{"compound": "CdCe₂N₂Se₂", "space_group": "P4₂/nmc, no. 137", "method": "Boltzmann equation in r²SCAN", "off-diagonal fraction κOD/κL at 300 K (BTE, r2SCAN) [%]": 2.34, "max/min LTC anisotropy at 300 K (DFT-r2SCAN + BTE)": 3.80, "smallest principal value of the lattice thermal conductivity tensor at 300 K from the Boltzmann transport equation with r²SCAN [W/m-K]": 1.87, "average phonon linewidth-to-frequency ratio at 300 K from the Boltzmann transport equation with r2SCAN [%]": 1.79, "Tr(κL)/3 at 300 K from DFT (r2SCAN) and the Boltzmann transport equation [W/m-K]": 5.36}
{"compound": "Zn₃HgSe₄", "space_group": "Pmn2₁, no. 31", "method": "Boltzmann equation in r²SCAN+rVV10", "off-diagonal fraction κOD/κL at 300 K (BTE, r2SCAN) [%]": 5.61, "max/min LTC anisotropy at 300 K (DFT-r2SCAN + BTE)": 1.25, "smallest principal value of the lattice thermal conductivity tensor at 300 K from the Boltzmann transport equation with r²SCAN [W/m-K]": 2.27, "mode-averaged phonon linewidth normalized by frequency at 300 K in r2SCAN with van der Waals corrections [%]": 2.4, "Tr(κL)/3 at 300 K from DFT (r2SCAN) and the Boltzmann transport equation [W/m-K]": 2.64}
{"compound": "Sr₃CoC₃N₃", "space_group": "P6₃/m, no. 176", "method": "Boltzmann equation in r²SCAN", "off-diagonal fraction κOD/κL at 300 K (BTE, r2SCAN) [%]": 12.36, "max/min LTC anisotropy at 300 K (DFT-r2SCAN + BTE)": 1.90, "smallest principal value of the lattice thermal conductivity tensor at 300 K from the Boltzmann transport equation with r²SCAN [W/m-K]": 1.73, "average phonon linewidth-to-frequency ratio at 300 K from the Boltzmann transport equation with r2SCAN [%]": 3.56, "average lattice thermal conductivity at 300 K (r2SCAN) [W/m-K]": 2.26}
{"compound": "Mg₂SeS", "space_group": "Pna2₁, no. 33", "method": "Boltzmann equation in r²SCAN", "off-diagonal fraction κOD/κL at 300 K (BTE, r2SCAN) [%]": 1.29, "max/min LTC anisotropy at 300 K (DFT-r2SCAN + BTE)": 1.13, "smallest principal value of the lattice thermal conductivity tensor at 300 K from the Boltzmann transport equation with r²SCAN [W/m-K]": 10.77, "average phonon linewidth-to-frequency ratio at 300 K from the Boltzmann transport equation with r2SCAN [%]": 0.78, "average lattice thermal conductivity at 300 K (r2SCAN) [W/m-K]": 11.3}
{"compound": "w-aluminium nitride", "measured": "thermal conductivity 170 W/(m K) (packaging ceramic)", "method": "Boltzmann equation in r²SCAN", "off-diagonal fraction κOD/κL at 300 K (BTE, r2SCAN) [%]": 0.03, "max/min LTC anisotropy at 300 K (DFT-r2SCAN + BTE)": 1.12, "smallest principal value of the lattice thermal conductivity tensor at 300 K from the Boltzmann transport equation with r²SCAN [W/m-K]": 311.76, "average phonon linewidth-to-frequency ratio at 300 K from the Boltzmann transport equation with r2SCAN [%]": 0.19, "Tr(κL)/3 at 300 K from DFT (r2SCAN) and the Boltzmann transport equation [W/m-K]": 336.91, "isotropically averaged lattice contribution to the thermal conductivity for a crystallite size of 20 nm at 300 K (DFT, r2SCAN) [W/m-K]": 36.5}
{"compound": "Al₂Ca₃As₄", "space_group": "C2/c, no. 15", "method": "Boltzmann equation in r²SCAN", "off-diagonal fraction κOD/κL at 300 K (BTE, r2SCAN) [%]": 11.90, "max/min LTC anisotropy at 300 K (DFT-r2SCAN + BTE)": 1.45, "smallest principal value of the lattice thermal conductivity tensor at 300 K from the Boltzmann transport equation with r²SCAN [W/m-K]": 1.62, "average phonon linewidth-to-frequency ratio at 300 K from the Boltzmann transport equation with r2SCAN [%]": 1.80, "Tr(κL)/3 at 300 K from DFT (r2SCAN) and the Boltzmann transport equation [W/m-K]": 2.10}
{"compound": "WCrO₄", "space_group": "P-1, no. 2", "method": "Boltzmann equation in r²SCAN", "off-diagonal fraction κOD/κL at 300 K (BTE, r2SCAN) [%]": 0.87, "average phonon linewidth-to-frequency ratio at 300 K from the Boltzmann transport equation with r2SCAN [%]": 0.79}
{"compound": "GaLiGe₂Si₅As₂", "space_group": "P3m1, no. 156", "method": "Boltzmann equation in r²SCAN+rVV10", "off-diagonal fraction κOD/κL at 300 K (BTE, r2SCAN) [%]": 0.87, "mode-averaged phonon linewidth normalized by frequency at 300 K in r2SCAN with van der Waals corrections [%]": 0.7}
{"compound": "α-Al2O3", "space_group": "R-3c", "measured": "thermal conductivity 30 W/(m K) (α, 298 K)", "method": "Boltzmann equation in r²SCAN", "off-diagonal fraction κOD/κL at 300 K (BTE, r2SCAN) [%]": 1.71, "max/min LTC anisotropy at 300 K (DFT-r2SCAN + BTE)": 1.10, "smallest principal value of the lattice thermal conductivity tensor at 300 K from the Boltzmann transport equation with r²SCAN [W/m-K]": 34.67, "average phonon linewidth-to-frequency ratio at 300 K from the Boltzmann transport equation with r2SCAN [%]": 0.73, "average lattice thermal conductivity at 300 K (r2SCAN) [W/m-K]": 35.8}
{"compound": "CuAg₂AsS₄", "space_group": "C2, no. 5", "method": "Boltzmann equation in r²SCAN", "off-diagonal fraction κOD/κL at 300 K (BTE, r2SCAN) [%]": 61.00, "max/min LTC anisotropy at 300 K (DFT-r2SCAN + BTE)": 1.21, "smallest principal value of the lattice thermal conductivity tensor at 300 K from the Boltzmann transport equation with r²SCAN [W/m-K]": 0.29, "average phonon linewidth-to-frequency ratio at 300 K from the Boltzmann transport equation with r2SCAN [%]": 7.10, "average lattice thermal conductivity at 300 K (r2SCAN) [W/m-K]": 0.33}
{"compound": "ZrNiGe", "space_group": "Pnma", "method": "Boltzmann equation in r²SCAN", "off-diagonal fraction κOD/κL at 300 K (BTE, r2SCAN) [%]": 1.88, "average phonon linewidth-to-frequency ratio at 300 K from the Boltzmann transport equation with r2SCAN [%]": 0.61}
{"compound": "PbMg₂As₂", "space_group": "Pnma, no. 62", "method": "Boltzmann equation in r²SCAN+rVV10", "off-diagonal fraction κOD/κL at 300 K (BTE, r2SCAN) [%]": 8.00, "max/min LTC anisotropy at 300 K (DFT-r2SCAN + BTE)": 2.32, "smallest principal value of the lattice thermal conductivity tensor at 300 K from the Boltzmann transport equation with r²SCAN [W/m-K]": 1.09, "average phonon linewidth-to-frequency ratio at 300 K from the Boltzmann transport equation with r2SCAN [%]": 2.50, "isotropically averaged lattice contribution to the thermal conductivity at 300 K (vdW-corrected r2SCAN) [W/m-K]": 1.65}
{"compound": "In₇As₅S₃", "space_group": "Cm, no. 8", "method": "Boltzmann equation in r²SCAN+rVV10", "off-diagonal fraction κOD/κL at 300 K (BTE, r2SCAN) [%]": 1.59, "max/min LTC anisotropy at 300 K (DFT-r2SCAN + BTE)": 1.50, "smallest principal value of the lattice thermal conductivity tensor at 300 K from the Boltzmann transport equation with r²SCAN [W/m-K]": 4.83, "average phonon linewidth-to-frequency ratio at 300 K from the Boltzmann transport equation with r2SCAN [%]": 1.17, "Tr(κL)/3 at 300 K from DFT (r2SCAN) and the Boltzmann transport equation [W/m-K]": 6.35, "average κ_lat (r2SCAN+vdW, 300 K, grain size 50 nm) [W/m-K]": 2.2}
{"compound": "wolframite InTaO4", "space_group": "P2/c", "method": "Boltzmann equation in r²SCAN", "off-diagonal fraction κOD/κL at 300 K (BTE, r2SCAN) [%]": 2.60, "max/min LTC anisotropy at 300 K (DFT-r2SCAN + BTE)": 1.68, "lowest directional κL at 300 K (r2SCAN) [W/m-K]": 9.50, "average phonon linewidth-to-frequency ratio at 300 K from the Boltzmann transport equation with r2SCAN [%]": 1.42, "Tr(κL)/3 at 300 K from DFT (r2SCAN) and the Boltzmann transport equation [W/m-K]": 12.76}
{"compound": "AlGaF₆", "space_group": "R32, no. 155", "method": "Boltzmann equation in r²SCAN", "off-diagonal fraction κOD/κL at 300 K (BTE, r2SCAN) [%]": 6.94, "max/min LTC anisotropy at 300 K (DFT-r2SCAN + BTE)": 1.35, "smallest principal value of the lattice thermal conductivity tensor at 300 K from the Boltzmann transport equation with r²SCAN [W/m-K]": 8.04, "average phonon linewidth-to-frequency ratio at 300 K from the Boltzmann transport equation with r2SCAN [%]": 1.46, "average lattice thermal conductivity at 300 K (r2SCAN) [W/m-K]": 9}
{"compound": "ScY₃O₆", "space_group": "Ia-3, no. 206", "method": "Boltzmann equation in r²SCAN", "off-diagonal fraction κOD/κL at 300 K (BTE, r2SCAN) [%]": 8.40, "max/min LTC anisotropy at 300 K (DFT-r2SCAN + BTE)": 1.00, "smallest principal value of the lattice thermal conductivity tensor at 300 K from the Boltzmann transport equation with r²SCAN [W/m-K]": 8.88, "average phonon linewidth-to-frequency ratio at 300 K from the Boltzmann transport equation with r2SCAN [%]": 1.71, "Tr(κL)/3 at 300 K from DFT (r2SCAN) and the Boltzmann transport equation [W/m-K]": 8.88, "isotropically averaged lattice contribution to the thermal conductivity for a crystallite size of 20 nm at 300 K (DFT, r2SCAN) [W/m-K]": 3.1}
{"compound": "Ga₂CuAgTe₂Se₂", "space_group": "C2, no. 5", "method": "Boltzmann equation in r²SCAN+rVV10", "off-diagonal fraction κOD/κL at 300 K (BTE, r2SCAN) [%]": 4.47, "max/min LTC anisotropy at 300 K (DFT-r2SCAN + BTE)": 1.31, "smallest principal value of the lattice thermal conductivity tensor at 300 K from the Boltzmann transport equation with r²SCAN [W/m-K]": 1.92, "mode-averaged phonon linewidth normalized by frequency at 300 K in r2SCAN with van der Waals corrections [%]": 3.0, "Tr(κL)/3 at 300 K from DFT (r2SCAN) and the Boltzmann transport equation [W/m-K]": 2.21}
{"compound": "Mg3VS4", "space_group": "R-3m", "method": "Boltzmann equation in r²SCAN+rVV10", "off-diagonal fraction κOD/κL at 300 K (BTE, r2SCAN) [%]": 4.00, "average phonon linewidth-to-frequency ratio at 300 K from the Boltzmann transport equation with r2SCAN [%]": 1.10}
{"compound": "Zr₃HfO₈", "space_group": "I-42m, no. 121", "method": "Boltzmann equation in r²SCAN", "off-diagonal fraction κOD/κL at 300 K (BTE, r2SCAN) [%]": 23.01, "lattice thermal conductivity anisotropy κ_max/κ_min at 300 K (r2SCAN)": 1.2, "lowest directional κL at 300 K (r2SCAN) [W/m-K]": 3.03, "average frequency-normalised phonon broadening at 300 K at the r2SCAN level [%]": 6.1, "Tr(κL)/3 at 300 K from DFT (r2SCAN) and the Boltzmann transport equation [W/m-K]": 3.54}
{"compound": "hafnium titanate", "space_group": "P-1, no. 2", "method": "Boltzmann equation in r²SCAN", "off-diagonal fraction κOD/κL at 300 K (BTE, r2SCAN) [%]": 7.87, "max/min LTC anisotropy at 300 K (DFT-r2SCAN + BTE)": 1.58, "smallest principal value of the lattice thermal conductivity tensor at 300 K from the Boltzmann transport equation with r²SCAN [W/m-K]": 3.95, "average phonon linewidth-to-frequency ratio at 300 K from the Boltzmann transport equation with r2SCAN [%]": 2.32, "average lattice thermal conductivity at 300 K (r2SCAN) [W/m-K]": 5.4}
{"compound": "MgZnSe2", "space_group": "P-4m2", "method": "Boltzmann equation in r²SCAN+rVV10", "off-diagonal fraction κOD/κL at 300 K (BTE, r2SCAN) [%]": 0.00, "max/min LTC anisotropy at 300 K (DFT-r2SCAN + BTE)": 1.13, "smallest principal value of the lattice thermal conductivity tensor at 300 K from the Boltzmann transport equation with r²SCAN [W/m-K]": 13.99, "average phonon linewidth-to-frequency ratio at 300 K from the Boltzmann transport equation with r2SCAN [%]": 0.70, "Tr(κL)/3 at 300 K from DFT (r2SCAN) and the Boltzmann transport equation [W/m-K]": 15.25, "average κ_lat (r2SCAN+vdW, 300 K, grain size 20 nm) [W/m-K]": 3.8}
{"compound": "inverse perovskite Ba₃SiO", "measured": "thermal conductivity 1 W/(m K) (polycrystal, 87% dense, 300 K, less the electrons' part, laser flash)", "method": "Boltzmann equation in r²SCAN+rVV10", "off-diagonal fraction κOD/κL at 300 K (BTE, r2SCAN) [%]": 16.87, "κ_lat anisotropy (most conductive over least conductive direction) at T = 300 K in r2SCAN with a dispersion correction": 1.1, "lattice thermal conductivity along the least conductive direction at 300 K (dispersion-corrected r2SCAN) [W/m-K]": 1.45, "mode-averaged phonon linewidth normalized by frequency at 300 K in r2SCAN with van der Waals corrections [%]": 4.8, "Tr(κL)/3 at 300 K from DFT (r2SCAN) and the Boltzmann transport equation [W/m-K]": 1.51}
{"compound": "germanium(IV) sulfide", "space_group": "I-42d, no. 122", "method": "Boltzmann equation in r²SCAN", "off-diagonal fraction κOD/κL at 300 K (BTE, r2SCAN) [%]": 1.02, "max/min LTC anisotropy at 300 K (DFT-r2SCAN + BTE)": 1.36, "smallest principal value of the lattice thermal conductivity tensor at 300 K from the Boltzmann transport equation with r²SCAN [W/m-K]": 6.57, "average phonon linewidth-to-frequency ratio at 300 K from the Boltzmann transport equation with r2SCAN [%]": 0.63, "average lattice thermal conductivity at 300 K (r2SCAN) [W/m-K]": 7.4}
{"compound": "Ta₂Bi₄O₁₁", "space_group": "P-1, no. 2", "method": "Boltzmann equation in r²SCAN", "off-diagonal fraction κOD/κL at 300 K (BTE, r2SCAN) [%]": 50.02, "lattice thermal conductivity anisotropy κ_max/κ_min at 300 K (r2SCAN)": 1.6, "lowest directional κL at 300 K (r2SCAN) [W/m-K]": 1.20, "average frequency-normalised phonon broadening at 300 K at the r2SCAN level [%]": 6.0, "Tr(κL)/3 at 300 K from DFT (r2SCAN) and the Boltzmann transport equation [W/m-K]": 1.56}
{"compound": "Zn₂MgO₃", "space_group": "Immm, no. 71", "method": "Boltzmann equation in r²SCAN", "off-diagonal fraction κOD/κL at 300 K (BTE, r2SCAN) [%]": 5.17, "max/min LTC anisotropy at 300 K (DFT-r2SCAN + BTE)": 1.16, "smallest principal value of the lattice thermal conductivity tensor at 300 K from the Boltzmann transport equation with r²SCAN [W/m-K]": 10.61, "average phonon linewidth-to-frequency ratio at 300 K from the Boltzmann transport equation with r2SCAN [%]": 3.79, "Tr(κL)/3 at 300 K from DFT (r2SCAN) and the Boltzmann transport equation [W/m-K]": 11.19, "isotropically averaged lattice contribution to the thermal conductivity for a crystallite size of 20 nm at 300 K (DFT, r2SCAN) [W/m-K]": 3.9}
{"compound": "ZnCd₂MgO₄", "space_group": "Imma, no. 74", "method": "Boltzmann equation in r²SCAN", "off-diagonal fraction κOD/κL at 300 K (BTE, r2SCAN) [%]": 13.38, "max/min LTC anisotropy at 300 K (DFT-r2SCAN + BTE)": 1.11, "smallest principal value of the lattice thermal conductivity tensor at 300 K from the Boltzmann transport equation with r²SCAN [W/m-K]": 4.76, "average phonon linewidth-to-frequency ratio at 300 K from the Boltzmann transport equation with r2SCAN [%]": 4.94, "Tr(κL)/3 at 300 K from DFT (r2SCAN) and the Boltzmann transport equation [W/m-K]": 5.01}
{"compound": "AlInAg₂Te₄", "space_group": "I-4, no. 82", "method": "Boltzmann equation in r²SCAN+rVV10", "off-diagonal fraction κOD/κL at 300 K (BTE, r2SCAN) [%]": 5.28, "max/min LTC anisotropy at 300 K (DFT-r2SCAN + BTE)": 1.08, "smallest principal value of the lattice thermal conductivity tensor at 300 K from the Boltzmann transport equation with r²SCAN [W/m-K]": 1.38, "average phonon linewidth-to-frequency ratio at 300 K from the Boltzmann transport equation with r2SCAN [%]": 3.78, "Tr(κL)/3 at 300 K from DFT (r2SCAN) and the Boltzmann transport equation [W/m-K]": 1.45}
{"compound": "BeGeP2", "space_group": "P-4m2", "method": "Boltzmann equation in r²SCAN", "off-diagonal fraction κOD/κL at 300 K (BTE, r2SCAN) [%]": 0.05, "max/min LTC anisotropy at 300 K (DFT-r2SCAN + BTE)": 1.64, "smallest principal value of the lattice thermal conductivity tensor at 300 K from the Boltzmann transport equation with r²SCAN [W/m-K]": 59.07, "average phonon linewidth-to-frequency ratio at 300 K from the Boltzmann transport equation with r2SCAN [%]": 0.22, "average lattice thermal conductivity at 300 K (r2SCAN) [W/m-K]": 84.2}
{"compound": "BiY₃O₆", "space_group": "R-3, no. 148", "method": "Boltzmann equation in r²SCAN", "off-diagonal fraction κOD/κL at 300 K (BTE, r2SCAN) [%]": 21.11, "max/min LTC anisotropy at 300 K (DFT-r2SCAN + BTE)": 1.08, "smallest principal value of the lattice thermal conductivity tensor at 300 K from the Boltzmann transport equation with r²SCAN [W/m-K]": 3.08, "average phonon linewidth-to-frequency ratio at 300 K from the Boltzmann transport equation with r2SCAN [%]": 3.89, "average lattice thermal conductivity at 300 K (r2SCAN) [W/m-K]": 3.16}
{"compound": "patronite VS4", "space_group": "C2/c", "method": "Boltzmann equation in r²SCAN+rVV10", "off-diagonal fraction κOD/κL at 300 K (BTE, r2SCAN) [%]": 3.00, "average phonon linewidth-to-frequency ratio at 300 K from the Boltzmann transport equation with r2SCAN [%]": 1.10}
{"compound": "γ-manganese monosulfide", "space_group": "P6₃mc, no. 186", "method": "Boltzmann equation in r²SCAN", "off-diagonal fraction κOD/κL at 300 K (BTE, r2SCAN) [%]": 0.48, "average phonon linewidth-to-frequency ratio at 300 K from the Boltzmann transport equation with r2SCAN [%]": 1.90}
{"compound": "AlSbO4", "space_group": "P21/c", "method": "Boltzmann equation in r²SCAN", "off-diagonal fraction κOD/κL at 300 K (BTE, r2SCAN) [%]": 1.13, "max/min LTC anisotropy at 300 K (DFT-r2SCAN + BTE)": 1.59, "smallest principal value of the lattice thermal conductivity tensor at 300 K from the Boltzmann transport equation with r²SCAN [W/m-K]": 20.02, "average phonon linewidth-to-frequency ratio at 300 K from the Boltzmann transport equation with r2SCAN [%]": 0.89, "Tr(κL)/3 at 300 K from DFT (r2SCAN) and the Boltzmann transport equation [W/m-K]": 24.36}